First-principles data

According to PBEsol+D3(BJ)-ATM, Sr$_{3}$PBr$_{3}$ [Pm-3m] has an elastic constant C44 of 13.98 GPa, a Poisson's ratio (Hill average) of 0.249, a longitudinal speed of sound in a polycrystal of 4.115 km/s, a transverse speed of sound in a polycrystal of 2.380 km/s and an elastic Debye temperature of 248.7 K. According to r²SCAN+D3(BJ), selenium(VI) fluoride [Im-3m] (at 8 GPa) has a volume of 12.2 Å³ per atom. According to DFT (r2SCAN), LiK$_{3}$Cs$_{2}$F$_{6}$ [C2] has a mean electron effective mass of 0.59 electron masses. At the hybrid DFT (HSE06) level, ScCsS$_{2}$ [P6$_{3}$/mmc] (remark: without LO-TO splitting) shows a highest zone-center phonon frequency of 369 cm⁻¹. At the DFT (r2SCAN) level, ordered La$_{2}$Se$_{2.5}$S$_{0.5}$ [Pm] shows a mean electron effective mass of 0.54 electron masses. According to PET-OMAD-S (machine-learned potential), copper indium oxide [C2/m] has a volume of 13.7 Å³ per atom. As measured, CuInO2 (R-3m) has a volume of 13.60 Å³/atom (diffraction). At the DFT (PBEsol) level, AgPdRhTa [Pmmm] shows a volume of 15.3 Å³ per atom. At the DFT (r2SCAN) level, SnTiZn$_{2}$O$_{6}$ [R3] (lattice parameters set to Zn$_{2}$TiGeO$_{6}$ values) (remark: without LO-TO splitting) shows a highest zone-center phonon frequency of 820 cm⁻¹. According to DFT (PBEsol), Zn$_{2}$TiGe [P4/mmm] (remark: without LO-TO splitting) has a highest zone-center phonon frequency of 280 cm⁻¹. According to MACE-MPA-0+D3(BJ) (machine-learned potential), ZnLiCsO$_{2}$ [I-4m2] has a bulk modulus of 46 GPa. At the MS2 level, Al$_{2}$VZr [I4/mmm] (lattice parameters set to TiVAl$_{2}$ values) shows a density of states within about 0.2 eV of the Fermi level of 0.526 states/eV per atom and a mean Fermi velocity of 4.454 10⁵ m/s. At the r²SCAN+D3(BJ) level, ZnNaRbS$_{2}$ [C2/c] (strained +3.6% in shear between [010] and [100]) shows a calculated band gap of 2.98 eV. According to hybrid DFT (HSE06), CdN$_{6}$ [C2] (+2.4% strain along [100], no Poisson relaxation) has a calculated band gap of 3.51 eV. According to DFT (PBEsol), MgSnTe2 [R-3m] (remark: without LO-TO splitting) has a highest zone-center phonon frequency of 194 cm⁻¹. At the HISS+SOC level, CdNa$_{2}$Cl$_{4}$ [Cmmm] (lattice parameters set to Na$_{2}$MgCl$_{4}$ values) shows a calculated band gap of 6.09 eV. According to LAK, ordered Sn$_{0.5}$Si$_{0.5}$O$_{2}$ [C222$_{1}$] has a volume of 16.3 Å³ per atom. According to DFT (r2SCAN), Ti2TaSb [P4/mmm] (remark: without LO-TO splitting) has a highest zone-center phonon frequency of 258 cm⁻¹. According to optB88-vdW, TiSiC$_{2}$ [Pmn2$_{1}$] has a mean electron effective mass of 0.55 electron masses. According to PET-OMat-S (machine-learned potential), MgBe$_{3}$SeTe$_{3}$ [R3m] (-2.4% axial strain in the [0001] direction) has a lowest optical phonon at the zone centre (negative if imaginary) of 35.32 cm⁻¹. According to DFT (LDA), MnFe2In [Fm-3m] has a net magnetic moment of 0.52 μB per atom. According to r²SCAN+SOC, mercuric cyanamide [P2$_{1}$/c] (remark: doubtful: it includes the strain energy of another functional's geometry) has a formation energy of 0.41 eV per atom. As measured, HgCN2 (phase not stated) has a formation enthalpy of 276 kJ/mol, or 0.715 eV/atom (298 K). At the DFT (PBEsol) level, ordered ZnSiP$_{0.5}$Sb$_{1.5}$ [C2] (remark: doubtful) shows a mean electron effective mass of 0.18 electron masses. According to DFT (PBEsol), gallium sesquioxide [R-3] has a volume of 10.2 Å³ per atom. When Ga2O3 (C2/m) is measured, the volume is 10.44 Å³/atom (273 K, diffraction). At the PET-OMat-S (machine-learned potential) level, WV$_{2}$HfO$_{10}$ [P4] shows a bulk modulus of 101 GPa. At the DFT (LDA) level, Mo2CuAl [P4/mmm] shows a density of states within about 0.2 eV of the Fermi level of 0.484 states/eV per atom and a mean Fermi velocity of 5.591 10⁵ m/s. At the DFT (PBEsol) level, Ni2SiO4 [Fd-3m] (+1.6% biaxial strain in the (110) plane) shows a lowest optical phonon at the zone centre (negative if imaginary) of 153.0 cm⁻¹. According to DFT (r2SCAN), Mg$_{2}$CaP$_{2}$ [P-3m1] (-3.6% axial strain in the [0001] direction) has a volume of 21.0 Å³ per atom. According to r²SCAN+D3(BJ), 3R-gallium monoselenide (+1.6% axial strain in the [1-100] direction) has a volume of 24.7 Å³ per atom. Experiment gives unstrained GaSe (P63/mmc) a volume of 24.13 Å³/atom (diffraction). At the DFT (r2SCAN) level, Heusler GaRu$_{2}$Nb [Fm-3m] (lattice parameters set to NbRu$_{2}$Al values) shows a density of states within about 0.2 eV of the Fermi level of 0.045 states/eV per atom. At the DFT (LDA) level, V$_{2}$RuTa$_{3}$N$_{6}$ [P-6] shows a density of states within about 0.4 eV of the Fermi level of 0.505 states/eV per atom. According to DFT (r2SCAN), KSbTe$_{2}$ [R-3m] has a lowest optical phonon at the zone centre (negative if imaginary) of 58.64 cm⁻¹. At the DFT (r2SCAN) level, Na$_{2}$CsP [R3m] shows a formation energy of -0.39 eV per atom.